First-principles data

Q: What does GGA-PBEsol give for Cs2Ba2AsSb (space group P4mm, No. 99)?
A: The calculated smallest direct gap is 0.898 eV.

Task: estimate the HSE result for MgGaF5 (space group C2/c, No. 15) (biaxial ε∥ = -2.4%, (100) plane).
Answer: calculated smallest direct gap 7.985 eV, hole mass (harmonic mean over directions) 3.473 m_e, energy relative to the unstrained cell 10.13 meV/atom and mean in-plane stress, positive in tension -5.602 GPa

Q: What does HSE give for ScInGaAlO6 (space group R3, No. 146) (remark: doubtful: the cell isn't fully relaxed)?
A: The calculated smallest direct gap is 4.491 eV.

Task: estimate the HSE result for SrCaO2 (space group R-3m, No. 166) (biaxial ε∥ = +2%, (0001) plane).
Answer: calculated smallest direct gap 5.183 eV, hole mass (harmonic mean over directions) 0.906 m_e, energy relative to the unstrained cell 7.830 meV/atom and mean in-plane stress, positive in tension 4.077 GPa

Task: estimate the M08-SO result for SrCuSF (space group P4/nmm, No. 129) (-1.2% uniaxial strain parallel to [001]).
Answer: calculated smallest direct gap 5.402 eV and median energy of the optical transitions 10.58 eV
As measured, unstrained SrCuSF (P4/nmm) has a band gap of 3.1 eV.

Task: estimate the MN15 result for wurtzite MgSe (space group P63mc) (-2.25% uniaxial strain along [11-20], other dimensions held).
Answer: calculated smallest direct gap 4.827 eV, energy relative to the unstrained cell 3.181 meV/atom and uniaxial stress, positive in tension -1.661 GPa
Measurements on unstrained MgSe (zinc blende, F-43m) find a band gap of 4.05 eV (300 K).

Q: What does HSE12s give for In2Ga2P3As (space group R3m)?
A: The calculated smallest direct gap is 1.374 eV.

Task: estimate the EV93 result for CuHg2AlTe4 (space group Pmn21, No. 31) (-3% uniaxial strain parallel to [100]).
Answer: calculated smallest direct gap 0.398 eV

Task: estimate the HSE06+D3(BJ) result for ZrSSe (space group Cm, No. 8).
Answer: calculated smallest direct gap 0.992 eV

Task: estimate the HSE06+D3 result for naphthalene (space group P21/c, No. 14).
Answer: calculated smallest direct gap 4.099 eV
As measured, C10H8 (P21/c) has a band gap of 5.5 eV (upper end of the quoted range of measured gaps).

Q: What does HSE give for ZnSiPSb (space group Cc, No. 9) (same cell size and shape as ZnSiPAs)?
A: The calculated smallest direct gap is 1.116 eV and the hole mass (harmonic mean over directions) is 0.218 m_e.

Q: What does HSE give for Tl2VSCl5 (space group I4mm, No. 107)?
A: The calculated smallest direct gap is 2.102 eV and the hole mass (harmonic mean over directions) is 0.768 m_e.

Task: estimate the HSE06+D3 result for antimony(V) chloride (space group P63/mmc, No. 194).
Answer: calculated smallest direct gap 3.177 eV

Q: What does M06-SX give for Te2Se (space group R3m, No. 160)?
A: The calculated smallest direct gap is 1.253 eV.

Task: estimate the B1WC result for AlGaTeSSe (space group Pc, No. 7).
Answer: calculated smallest direct gap 2.911 eV

Task: estimate the r²SCAN+D3(BJ) result for C4H6O2Te2 (space group P-1, No. 2).
Answer: calculated smallest direct gap 1.352 eV

Task: estimate the GGA-PBEsol result for GeSi3 (space group Pmmn, No. 59).
Answer: calculated smallest direct gap 0.592 eV

Q: What does HSE give for Pb4SnSe2Te3 (space group Imm2, No. 44) (+4.5% biaxial (010) strain at constant perpendicular cell length)?
A: The calculated smallest direct gap is 1.023 eV, the energy relative to the unstrained cell is 27.32 meV/atom and the mean in-plane stress, positive in tension is 2.670 GPa.

Q: What does WC give for Si3GeC4 (space group Amm2, No. 38) (pressurized to 12 GPa)?
A: The calculated smallest direct gap is 2.497 eV.

Task: estimate the r²SCAN result for Li2AgAsI6 (space group R-3, No. 148) (pressurized to 6 GPa).
Answer: calculated smallest direct gap 2.140 eV

Q: What does DD-RSH-CAM give for Na2H4InO4Br (space group P4/nmm)?
A: The calculated smallest direct gap is 6.961 eV.

Q: What does TM give for CdAlBr5 (space group Immm)?
A: The calculated smallest direct gap is 0.664 eV.

Q: What does TPSSh give for silver(I) cyanide (space group R3m, No. 160) (biaxial ε∥ = +1%, (11-20) plane)?
A: The calculated smallest direct gap is 4.755 eV.

Task: estimate the GW (G₀W₀@HSE06) result for Ba3SrTaNbO9 (space group P3m1, No. 156) (biaxial ε∥ = +2%, (0001) plane).
Answer: calculated smallest direct gap 5.216 eV

Q: What does r²SCAN0 give for C7H8Cl2O4 (space group C2) (at 2 GPa)?
A: The calculated smallest direct gap is 6.334 eV.

Task: estimate the LDA result for an atomically thin sheet of PbFI (in-plane uniaxial ε = +2%, ⊥ shortest lattice translation).
Answer: calculated smallest direct gap 2.518 eV

Task: estimate the PBEsol+D3(BJ) result for Ga7AlTe3Se5 (space group P3m1).
Answer: calculated smallest direct gap 0.648 eV

Task: estimate the r²SCAN result for GaBPAs (space group R3m, No. 160) (biaxial ε∥ = +2.4%, (0001) plane).
Answer: calculated smallest direct gap 1.147 eV

Task: estimate the SCAN+rVV10 result for Sr2PtH4 (space group I4/mmm, No. 139).
Answer: calculated smallest direct gap 1.394 eV

Task: estimate the B3LYP result for Ca4SnSiO8 (space group Cmmm, No. 65).
Answer: calculated smallest direct gap 5.767 eV

Q: What does HSE06+D3 give for C2H6N4Se2 (space group P21/c, No. 14) (pressurized to 3 GPa)?
A: The calculated smallest direct gap is 1.915 eV.

Q: What does HSE give for CaTiAs2O8 (space group P-3, No. 147)?
A: The calculated smallest direct gap is 3.855 eV and the median energy of the optical transitions is 9.040 eV.